CsGaO3Rb2 (C2/m) | r²SCAN | r²SCAN bandgap excluding SOC: 3.24 eV
Ba12Cl5F19 (P-62m) | r²SCAN | r²SCAN bandgap excluding SOC: 6.56 eV
zinc blende GeSi (F-43m) | r²SCAN | r²SCAN bandgap excluding SOC: 0.78 eV [measured: Si0.5Ge0.5 (alloy, amorphous): optical gap = 1.45 eV (film, hydrogenated a-Si,Ge:H, about 50 at.% Ge, glow discharge, Tauc plot)]
Br6Cd2Pb (C2/m) | r²SCAN | r²SCAN bandgap excluding SOC: 3.14 eV
Ag2CaCl6Mg (R3) | r²SCAN | r²SCAN bandgap excluding SOC: 3.48 eV
C14H18BrNO3 (P-1) | r²SCAN | r²SCAN bandgap excluding SOC: 2.61 eV
C16H14CdO7 (P-1) | r²SCAN | r²SCAN bandgap excluding SOC: 3.03 eV
C8H6BrN (P-1) | r²SCAN | r²SCAN bandgap excluding SOC: 3.65 eV
C14H14Br2N4Pb (P2/c) | r²SCAN | r²SCAN bandgap excluding SOC: 2.18 eV
double perovskite InO6SbSr2 | r²SCAN | r²SCAN bandgap excluding SOC: 2.64 eV [measured: optical gap = 4.0 eV (roughly, leaving aside a weak absorption at lower energies, at room temperature, by diffuse reflectance, on a powder)]
Na4SSe (P4/mmm) | r²SCAN | r²SCAN bandgap excluding SOC: 2.82 eV
C14H11N3O4 (P21) | r²SCAN | r²SCAN bandgap excluding SOC: 2.25 eV